crystal; symmetry; system; method; remark; result; experiment
C₂Cr₃ (110) surface; #63; 10.7 Å thin film; DFT (r2SCAN); -; work function 4.30 eV; -
Mn7P4; P-6m2; -; PET-OMat-S (machine-learned potential); -; bulk modulus 156 GPa; -
BaMg₆Zn₄; #187; point defect Baᵢ×, supercell of 33 atoms; hybrid DFT (HSE06); -; density of states within about 0.4 eV of the Fermi level 0.337 states/eV per atom; -
Pt₅Se₇Te₃; #8; 2D sheet, layer number N = 1; mBEEF; doubtful; electron affinity 4.73 eV; -
BaCu₄P₂; #12; -; DFT (LDA); -; theoretical band gap 0.00 eV; -
Pt₂S₂SeTe; #8; point defect Bi_{Pt} (next to 1 S, 2 Se and 3 Te), 1/12 substitution; rVV10; -; substitution energy 1.29 eV; -
CeGaO3; R-3c; -; DFT (r2SCAN); doubtful: it includes the strain energy of another functional's geometry; formation energy -2.95 eV/atom; -
Cu2Sb-type MnAlGe; P4/nmm; Ga substituting for Ge, 1 in 8; optPBE-vdW; -; "density of states within about 0.4 eV of the Fermi level 0.491 states/eV per atom; spin polarisation near the Fermi level -29.56 %; net spin moment of the cell 15.06 μB; largest spin moment on one atom 1.915 μB"; -
FeSi-type RuSi; P213; Co substituting for Si, 1 in 16; PBEsol+DMFT; -; "largest lasting moment of a d shell in the paramagnet 1.131 μB; largest instantaneous moment of a d shell 1.741 μB"; -
HfNbSn₂TaZr; #5; -; PET-OMat-S (machine-learned potential); -; elastic Debye temperature 236.0 K; -
open-framework Si (Si24); Cmcm; -; GFN1-xTB (tight binding); -; bulk modulus 72 GPa; bulk modulus = 91 GPa (powder, synchrotron X-ray diffraction in a diamond anvil cell)
Ca₂CuPd₂; #71; -; PET-OMAD-S (machine-learned potential); -; "shear modulus (Hill average) 30.54 GPa; Young's modulus (Hill average) 80.51 GPa; Poisson's ratio (Hill average) 0.318; longitudinal speed of sound in a polycrystal 4.394 km/s; transverse speed of sound in a polycrystal 2.269 km/s; elastic Debye temperature 278.8 K"; -